- Th2UO6 (No. 164): DFT (r2SCAN) volume 14.3 Å³ per atom
- RbFeCl3 (No. 15): r2SCAN+U+rVV10 volume 25.2 Å³ per atom
- RbAu5 (No. 191): DFT (r2SCAN) volume 22.0 Å³ per atom [measured: volume 21.29 Å³/atom (diffraction)]
- NaLiSnS2 (No. 129): HSEsol volume 20.2 Å³ per atom
- Ba3Co2O6(O2) (P2/m): r2SCAN+U volume 14.4 Å³ per atom
- NiNbF6 (No. 148): DFT-PBE volume 14.8 Å³ per atom
- CsCuCl3 (Pbcn): DFT-PBE volume 30.7 Å³ per atom [measured: CsCuCl3 (P6122): volume 26.94 Å³/atom (diffraction)]
- ordered Cs0.75Rb0.25Sn (No. 160): DFT (r2SCAN) volume 50.8 Å³ per atom
- wurtzite LiBr: DFT-PBE volume 25.7 Å³ per atom [measured: LiBr (Fm-3m): volume 20.81 Å³/atom (diffraction)]
- Ba2Gd5H12 (No. 139): DFT (r2SCAN) volume 15.8 Å³ per atom
- CoPtO2 (R-3m): r2SCAN+U volume 10.3 Å³ per atom
- Sr7V2O11 (No. 139): r2SCAN+U volume 14.5 Å³ per atom
- NbFeSb half-Heusler: DFT-PBE volume 17.6 Å³ per atom
- Ta4C2N (No. 164), spin-restricted: DFT (r2SCAN) volume 12.1 Å³ per atom
- RbCoGe2O6 (P63/mcm), no spin: r2SCAN+rVV10 volume 14.0 Å³ per atom
- Ti16Ge7C6 (No. 156): DFT (r2SCAN) volume 14.0 Å³ per atom
- LiScSe2 (No. 74): r2SCAN+D4 volume 20.0 Å³ per atom
- MnF3 (No. 15): r2SCAN+rVV10 volume 12.3 Å³ per atom [measured: volume 12.55 Å³/atom (diffraction)]
- AgInP2Se6 (No. 163): DFT-PBE volume 28.3 Å³ per atom [measured: volume 24.26 Å³/atom (diffraction)]
- Th2ONTe2 (No. 71): r2SCAN+rVV10 volume 23.4 Å³ per atom
- Rh2Pt5B (No. 187): DFT (r2SCAN) volume 13.9 Å³ per atom
- Sr2FeRuO6 (No. 139): r2SCAN+U volume 12.1 Å³ per atom
- K3VF5 (No. 193): r2SCAN+U volume 15.7 Å³ per atom
- B19 MoPt: DFT-PBE volume 15.4 Å³ per atom